With PBEsol, we obtain for ordered Sc0.25Ga0.25Al0.5N (space group P3m1) a mass density of 4.021 g/cm^3, an average nearest-neighbour interatomic distance of 1.926 Å, a unit cell dimension a of 3.215 Å, a length of lattice vector c of 20.72 Å and a Sc-site bond length averaged over the 4 nearest neighbours of 2.035 Å.
With HSE06@PBE, we obtain for a sheet of ordered Hf0.4Zr0.6S2 (-1.2% biaxial strain in its plane) a calculated VBM–CBM gap of 2.04 eV.
Calculations on Pb6SSe5 (space group C2/m) (at 4 GPa) with AM05 yield a calculated VBM–CBM gap of 0.18 eV.
With PBE, we obtain for H2PbFe2As2O10 (space group C2/m) (-2% biaxial strain in the (100) plane) (remark: doubtful) a mean density of states in a window of roughly ±0.4 eV centred on EF of 0.271 states/eV per atom and a strain-induced change in total energy of 4.767 meV atom⁻¹.
Calculations on ZrCoGe2 (space group Pmc2_1) with PET-OMat-S (machine-learned potential) yield a minimum optical phonon frequency ω_min at the Γ point (imaginary modes negative) of 38.04 cm^-1.
As measured, CdCl2 (R-3m) has a band gap of 6.4 eV (single crystal, near-normal-incidence reflectance). Calculations on CdCl2 (space group R-3m) with GW (G0W0 from PBE) yield a calculated VBM–CBM gap of 5.33 eV.
Calculations on K2SeO (space group P-6m2) with SevenNet-0 (machine-learned potential) (remark: without LO-TO splitting) yield a highest phonon wavenumber at q = 0 (without LO–TO splitting) of 606 cm^-1.
Calculations on ordered Si0.5Sn0.5 (space group P-6m2) with PBE (remark: doubtful: the gap is so narrow that the bands may be crossed or inverted) yield a calculated VBM–CBM gap of 0.14 eV.
In experiments on BiNbO4 (Pnna), the band gap is 3.08 eV (powder, diffuse reflectance). With HSE06, we obtain for BiNbO4 (space group Pnna) a calculated VBM–CBM gap of 4.41 eV.
With PBEsol, we obtain for NaLaHf2O6 (space group P4/mmm) a GH of 85.31 GPa, an isotropic Young's modulus in the Voigt–Reuss–Hill (VRH) scheme of 220.2 GPa, an elastic tensor component C11 of 335.9 GPa, an elastic tensor component C12 of 65.62 GPa and an elastic tensor component C13 of 104.2 GPa.
Calculations on PbZnS2 (space group R-3m) with SevenNet-l3i5 (machine-learned potential) yield a V/N of 21.4 A^3/atom.
With r2SCAN, we obtain for CdGeAs2 (space group Aem2) (-0.8% biaxial strain in the (100) plane) a strain-induced change in total energy of 1.186 meV atom⁻¹ and a mean in-plane stress (negative in compression) of -0.889 GPa.
Calculations on a sheet of ordered MoS1.5Te0.25Se0.25 (+3% biaxial strain in its plane) with PBEsol (remark: doubtful) yield an ionization potential of 5.89 eV.
Calculations on LaLuTa2S8 (space group Cm) with PBE yield an effective mass of electrons of 0.52 m_e.
Calculations on ordered ZnSe0.5Te0.5 (space group P3m1) with RPBE yield a minimum optical phonon frequency ω_min at the Γ point (imaginary modes negative) of 50.63 cm^-1.
Calculations on KLaMn2O6 (space group P4/mmm) (spins ferromagnetic) with PBEsol yield a largest local magnetic moment (spin contribution) of 2.650 Bohr magnetons.
Experimentally, BP (F-43m) has a shear modulus of 136 GPa, a Young's modulus of 362 GPa (polycrystal, nanoindentation), a C11 of 315 GPa (293 K), a C12 of 100 GPa (zincblende, 298 K, Brillouin scattering) and a C44 of 160 GPa (zincblende, 298 K, Brillouin scattering). Calculations on zinc-blende BP (space group F-43m) with LDA yield a GH of 167.9 GPa, an isotropic Young's modulus in the Voigt–Reuss–Hill (VRH) scheme of 381.3 GPa, an elastic tensor component C11 of 355.9 GPa, an elastic tensor component C12 of 83.85 GPa and an elastic tensor component C44 of 193.2 GPa.
Calculations on TiCoGe (space group P-62m) (-1.2% biaxial strain in the (11-20) plane) with PBE yield a net spin moment of 0.11 μB/atom.
Experiment gives unstrained BaZrO3 (Pm-3m) a = 4.19 Å. Experiment gives unstrained BaZrO3 (cubic perovskite, Pm-3m) a density of 6.24 g/cm³. With PBE, we obtain for cubic BaZrO3 (space group Pm-3m) (-1% uniaxial strain along [111]) a unit cell dimension a of 4.229 Å, a mass density of 6.071 g/cm^3, an average nearest-neighbour interatomic distance of 2.287 Å, a shortest Ba–neighbor distance in the first coordination shell of 2.978 Å, a longest Ba–neighbour distance in the first coordination sphere of 3.003 Å and a ⟨ε⊥⟩ of 0.263 %.
With LDA, we obtain for ordered Mg0.75Zn0.25O (space group P4/mmm) (-1.5% uniaxial strain along [001]) a unit cell dimension a of 2.969 Å, a length of lattice vector c of 8.225 Å, a mass density of 4.632 g/cm^3, an average nearest-neighbour interatomic distance of 2.050 Å, a shortest Mg–neighbor distance in the first coordination shell of 2.038 Å and a longest Mg–neighbour distance in the first coordination sphere of 2.100 Å.
With PBE, we obtain for LuFe4Ga2 (space group P4_2/mnm) a formation energy from the elements of -0.18 eV/atom.
With PBEsol+D3(BJ), we obtain for Cu2PI (space group P3m1) a mean density of states in a window of roughly ±0.2 eV centred on EF of 0.595 states/eV per atom and a mean magnitude of the group velocity on the Fermi surface of 4.740 10⁵ m/s.
Calculations on YInSc5N7 (space group Cm) (+1% biaxial strain in the (001) plane) with GLLB-SC yield a calculated direct gap Eg,dir of 2.346 eV.
With r2SCAN, we obtain for a sheet of Sn2GeCdO4 (remark: doubtful) an ionization potential of 4.59 eV.